Simulation summary

We ran RPBE on ordered Hf₀.₂₅Zr₀.₇₅C (C2/m) ((010)-plane biaxial strain: -1.5%) and found that its mean density of states in a window of roughly ±0.2 eV centred on E_F is 0.145 states/eV per atom, its energy relative to the unstrained structure is 9.308 meV per atom and its half-trace of the in-plane stress tensor (compression negative) is -7.779 GPa. We ran GGA-PBEsol on CsCl-type AlSc ((111)-plane biaxial strain: +3%) and found that its mean density of states in a window of roughly ±0.2 eV centred on E_F is 0.450 states/eV per atom, its average electron speed at the Fermi level is 4.488 10⁵ m/s, its energy relative to the unstrained structure is 21.11 meV per atom and its half-trace of the in-plane stress tensor (compression negative) is 5.702 GPa. When AlGaCO (P3m1) (under 15 GPa pressure) is calculated with GGA-PBEsol, the relative volume variation is -8.409 %. When tetragonal TiPbO₃ (P4mm) is calculated with GGA-PBE (remark: without LO-TO splitting), the highest Γ-point phonon frequency is 750 cm⁻¹. Experiment gives it a highest zone-centre phonon of 626.8 cm⁻¹ (tetragonal perovskite, ceramic, 300 K, unpolarised Raman). When NiFeB₂ (P2₁/m) is calculated with GGA-PBEsol, the mean density of states in a window of roughly ±0.2 eV centred on E_F is 0.400 states/eV per atom. When an atomically thin sheet of ordered W₀.₅Mo₀.₅Se₂ (lattice parameters set to WMoS₄ values) is calculated with rSCAN, the conduction band minimum below the vacuum level is 3.79 eV. When CdZnO2 (P3m1) (on the lattice of MgZnO2) is calculated with GGA-PBE, the mean NN distance is 1.947 angstrom and the ⟨d_NN⟩ (Cd site, 4-fold coordination) is 2.090 angstrom. We ran GGA-PBEsol on A15 GaV₃ (under 16 GPa pressure) and found that its total DOS at the Fermi energy is 1.956 states/eV per atom. We ran HSE06@PBE on PbB₂SiO₆ (R3̄) (lattice parameters set to PbB₂GeO₆ values) and found that its calculated band gap is 5.78 eV. When RePdTe₄ (P3̄m1) (under 3 GPa pressure) is calculated with rev-vdW-DF2, the volume is 24.0 Å³/atom. When WS₃ (P4/nmm) is calculated with GGA-PBE, the C11 is 85.82 GPa, the C12 is 44.12 GPa, the C13 is 1.37 GPa, the C33 is 3.15 GPa and the C44 is -0.42 GPa. When InSc₄YN₆ (Cm) (uniaxially strained by -3% along [010]) is calculated with GGA-PBEsol, the electron effective mass m* is 0.27 m_0. When an atomically thin sheet of CdGeI₆ (strained +0.8% along both in-plane axes) is calculated with PET-OMAD-S (machine-learned potential), the energy relative to the unstrained structure is 0.394 meV per atom and the mean in-plane stress (σ_xx + σ_yy)/2 (negative in compression) is 0.135 N/m. We ran GGA-PBEsol on CuAuZr₂Hf₂ (C2/m) ((010)-plane biaxial strain: -3%) and found that its cell parameter a is 11.33 angstrom, its b lattice parameter is 3.313 angstrom, its unit cell dimension c is 6.228 angstrom, its mass density is 11.80 g cm⁻³, its mean NN distance is 2.838 angstrom and its shortest Zr nearest-neighbour distance is 2.821 angstrom. We ran DFT-LDA on an atomically thin sheet of VTe₂ and found that its magnetic moment is 0.08 μ_B/atom. We ran GGA-PBE on VMn (Pm-3m) (+1.8% shear strain between [001] and [110]) (remark: doubtful) and found that its mean density of states in a window of roughly ±0.2 eV centred on E_F is 0.362 states/eV per atom. We ran PET-MAD-S 1.6 (machine-learned potential) on wurtzite AlN (P6₃mc) (uniaxially strained by +2% along [112̄0]) and found that its volume is 10.5 Å³/atom. Experimentally, unstrained AlN (P63mc) has a volume of 10.43 Å³/atom (diffraction). We ran GGA-PBEsol on Ni₆ScC₂Te₂ (Pm) and found that its volume is 14.3 Å³/atom. We ran r²SCAN on WMo (P2/m) and found that its mean density of states in a window of roughly ±0.2 eV centred on E_F is 0.464 states/eV per atom. When Co₂In₂Bi₂O₉ (Pbam) is calculated with r²SCAN, the maximum local spin moment is 0.000 Bohr magnetons. When ordered Ge₀.₅Si₀.₅O₂ (Cc) ((100)-plane biaxial strain: +2%) is calculated with revTPSS, the volume is 16.2 Å³/atom. When WTiLi₂O₆ (R3) is calculated with GGA-PBEsol (remark: doubtful), the electron effective mass m* is 2.71 m_0. When ZnBi2TiO6 (R3) is calculated with GGA-PBEsol, the hole effective mass m_h* harmonically averaged over directions is 1.424 m_0. We ran DFT-LDA on InSbTe₃ (Immm) (under 6 GPa pressure) (remark: doubtful) and found that its mean density of states in a window of roughly ±0.2 eV centred on E_F is 0.330 states/eV per atom. When ZrHf₃Se₅Te₃ (Pm) is calculated with PET-MAD-S 1.6+D3(BJ) (machine-learned potential), the Hill-averaged shear modulus G_H is 20.66 GPa, the Young's modulus (Voigt–Reuss–Hill average) is 50.42 GPa and the Poisson's ratio from the Hill-averaged bulk and shear moduli is 0.220. When TaBiPb₂O₆ (P4/mmm) is calculated with GGA-PBE, the volume is 15.7 Å³/atom. We ran vdW-DF-C09 on ordered Sn₀.₈₇₅Ge₀.₁₂₅O (Cm) (remark: doubtful: it relaxed to a cell whose proportions differ from the given one's by over 8%) and found that its formation energy per atom is -1.40 eV/atom. When ZrIn₂PbO₆ (R32) is calculated with HSE06@PBE, the calculated band gap is 3.32 eV. We ran rigid-ion Morse (force field) on SrCaO2 (R-3m) (-2.4% uniaxial strain along [0001]) and found that its volume is 15.1 Å³/atom. We ran GGA-PBEsol on FeAl2O4 (Fd-3m) (+1.5% biaxial strain in the (001) plane) and found that its volume is 9.7 Å³/atom. Measurements on unstrained FeAl2O4 (Fd-3m) find a volume of 9.69 Å³/atom (diffraction). We ran GGA-PBEsol on GaInScN₃ (Cm) and found that its volume is 13.6 Å³/atom. When ordered W₀.₈₇₅Mo₀.₁₂₅ (P4̄m2) (uniaxial ε_[110] = +2%, ε_⊥ = 0) is calculated with r²SCAN (remark: doubtful), the mean density of states in a window of roughly ±0.2 eV centred on E_F is 0.339 states/eV per atom.